Computed values

Cl1 Ge1 H3 (Cmc2₁, orthorhombic), at 6 gigapascals
functional: r2SCAN+D3(BJ)
theoretical electronic band gap: 4.9 eV

intermetallic MgYAu₂Cd₂ (P3̄m1, trigonal), +0.5% (0001) biaxial strain
functional: HSE12
theoretical electronic band gap: 0.0 eV

NiPbO₃ (nickel lead oxide) (R3̄, rhombohedral)
functional: HSE06
remark: doubtful: it relaxed to a cell whose proportions differ from the given one's by over 8%
theoretical electronic band gap: 2.1 eV

Al2 C1 O1 (P4̄m2, tetragonal)
functional: PBE0-1/3
theoretical electronic band gap: 3.3 eV

intermetallic Au₂AgIn₂Sn (P4̄m2, tetragonal), -1.5% (001) biaxial strain
functional: WC
theoretical electronic band gap: 0.0 eV

intermetallic ZrAuCuSn (F4̄3m, cubic)
functional: r2SCAN
theoretical electronic band gap: 0.0 eV

Ca3In3S3I2Cl (Cm)
functional: GW (G₀W₀@r2SCAN)
theoretical electronic band gap: 3.1 eV

SrIn2Se4 (I422)
functional: evGW0@r2SCAN
theoretical electronic band gap: 3.1 eV

Sb2Se2Te (R-3m), +3% shear strain between [11-20] and [0001]
functional: r2SCAN+D3(BJ)
theoretical electronic band gap: 0.5 eV

Ga3 K3 S3 Se1 Te2 (P31m, trigonal), same cell size and shape as Tl₃Ga₃S₃Te₂Se
functional: HSEsol+SOC
remark: doubtful: a control may not isolate what it is meant to, or may not be quite as described
theoretical electronic band gap: 0.7 eV

A-type La₂O₃, +5.4% shear, axes [11̄00] and [0001]
functional: SCAN
theoretical electronic band gap: 4.2 eV
experiment: unstrained La2O3 (P-3m1): band gap 5.4 eV (single crystal, optical absorption edge)

Ca2AgAu (Amm2)
functional: HSE06
theoretical electronic band gap: 0.0 eV